At the DFT-PBEsol level, Cu on the Fe site (CuFe) in WFeCo<sub>2</sub> (P4/mmm) (1-in-8 replacement) shows a substitutional energy of 0.73 eV. According to DFT-HSE06, K<sub>5</sub>AuI<sub>4</sub> (100) (I4/mmm) (slab thickness = 9.8 Å) has a surface energy per unit area of 0.18 J/m^2. At the PET-OMat-S (machine-learned potential) level, ordered PbS<sub>0.2</sub>Te<sub>0.8</sub> (R-3m) shows an incompressibility of 39 GPa. According to HISS, Pb on the Ge site (PbGe) in thortveitite-type indium digermanate (1-in-6 replacement) has a calculated largest energy gap near the Fermi level of 4.492 eV and a calculated E<sub>LUMO</sub> − E<sub>HOMO</sub> of 4.492 eV. Experiment gives undoped In2Ge2O7 (C2/m) a band gap of 4.43 eV. At the DFT-HSE06 level, Ag<sub>5</sub>ZnSb (P4/mmm) shows a formation energy of 0.07 eV atom⁻¹. According to DFT-r2SCAN, Fe<sub>6</sub>Co (R-3) has a magnetic moment per atom of 2.45 μB/atom. According to DFT-r2SCAN, Pb on the Al site (PbAl) (next to 6 Al and 6 Mn) in MnAl<sub>2</sub> (Cmcm) (1-in-24 replacement) (remark: not the ground state) has a substitutional energy of 2.35 eV. At the DFT-PBEsol level, CoAgCu<sub>4</sub> (P4mm) shows an average volume per atom of 12.1 Å^3/atom. At the DFT-r2SCAN level, In on the Au site (InAu) (site 1 of 3) in La<sub>2</sub>Au<sub>4</sub>Ga<sub>3</sub>Si (C222) (1-in-12 replacement) shows a unit-cell parameter a of 6.298 Å, a length of lattice vector b of 6.301 Å, a lattice parameter c of 10.44 Å, a ⟨d⟩ from the doped site to its 4 NNs of 2.751 Å and an atomic volume change ΔΩ/Ω<sub>0</sub> of 0.713 %. At the MACE-MPA-0+D3(BJ) (machine-learned potential) level, a neutral I vacancy (site 3 of 3) in Y2I3 (C2/m) (30-atom cell, I-rich) shows a ΔE<sub>f</sub> of 3.54 eV. According to DFT-HSE06, Sb on the Ge site (SbGe) in A15 Mo<sub>3</sub>Ge (1-in-8 replacement) has a density of states within about 0.4 eV of the Fermi energy of 0.406 states/eV per atom. At the DFT-PBEsol level, neutral P on the Zn site (PZn) in Fr<sub>4</sub>ZnP<sub>2</sub> (R-3m) (supercell of 28 atoms) (remark: doubtful: the moment doesn't fit the electron count, so bands are partly filled on this k-mesh) shows a total spin magnetic moment of the cell of 2.75 μ_B and a max. atomic spin moment m<sub>s</sub> of 0.426 μ_B. At the DFT-PBEsol level, a neutral Cd interstitial (Cd<sub>i</sub>) in hexagonal cesium cadmium tribromide (supercell of 30 atoms) shows a calculated largest energy gap near the Fermi level of 2.045 eV and a calculated E<sub>LUMO</sub> − E<sub>HOMO</sub> of 2.045 eV. In the lab, undoped CsCdBr3 (P63/mmc) shows an optical gap of 4.1 eV (experimental value quoted from earlier work). At the r2SCAN+SOC level, Nb<sub>5</sub>W<sub>3</sub> (110) (P4/mmm) (slab thickness = 11.4 Å) shows a workfunction of 4.64 eV. According to BEEF-vdW, the (010) surface of In5P2Sb3 (Immm) (8.7 Å film) (remark: doubtful: it includes the strain energy of another functional's geometry) has a surface energy per unit area of 0.36 J/m^2. According to DFT-HSE06, the (010) surface of TlGeI3 (Pnma) (8.6 Å film) has a calculated minimum direct energy gap of 3.075 eV. At the mBEEF level, TiIr<sub>4</sub>Al<sub>5</sub> (110) (P4/mmm) (slab thickness = 8.3 Å) (remark: doubtful: it includes the strain energy of another functional's geometry) shows a surface energy per unit area of 2.25 J/m^2. At the DFT-HSE06 level, Zr<sub>2</sub>AuGe<sub>2</sub> (P4/mbm) shows a density of states within about 0.2 eV of the Fermi energy of 0.290 states/eV per atom. According to SOGGA, the (100) surface of CaTaNO2 (I4/mcm) (10.9 Å film) has an E<sub>vac</sub> − E<sub>VBM</sub> of 4.82 eV. At the r2SCAN+rVV10 level, NbRu<sub>3</sub>Ni<sub>2</sub>Al<sub>4</sub> (010) (Amm2) (slab thickness = 4.2 Å) shows a surface energy per unit area of 2.53 J/m^2. At the DFT-HSE06 level, P substituting for S (next to 1 Cd and 3 Mg) in Mg2Cd3S3Se2 (Cm) (1 in 9) shows a calculated largest energy gap near the Fermi level of 1.042 eV, a calculated E<sub>LUMO</sub> − E<sub>HOMO</sub> of 0.828 eV, a total spin magnetic moment of the cell of 1 μ_B and a max. atomic spin moment m<sub>s</sub> of 0.469 μ_B. At the DFT-r2SCAN level, CuBi<sub>3</sub>O<sub>6</sub> (110) (P2/m) (slab thickness = 12.6 Å) shows an E<sub>vac</sub> − E<sub>VBM</sub> of 5.37 eV. According to DFT-r2SCAN, Sn on the Al site (SnAl) (site 2 of 2) in ordered In<sub>0.6</sub>Al<sub>0.4</sub>Sb (R3m) (1-in-8 replacement) has a substitutional energy of 1.02 eV. At the DFT-HSE06 level, a thin (0001)-oriented layer of CoPd (roughly 8 Å in thickness, a {111} face of the cubic parent, outermost palladium substituted with ruthenium) shows a magnetic moment per atom of 1.76 μB/atom.